Simulation summary

DFT-r2SCAN gives Al3 Cd1 La2 (space group Pmma) a cell volume per atom of 23.3 Å³ per atom.

DFT-r2SCAN predicts that fcc quicksilver has a cell volume per atom of 27.5 Å³ per atom. As measured, Hg (P21/c) has a volume of 45.13 Å³/atom (diffraction).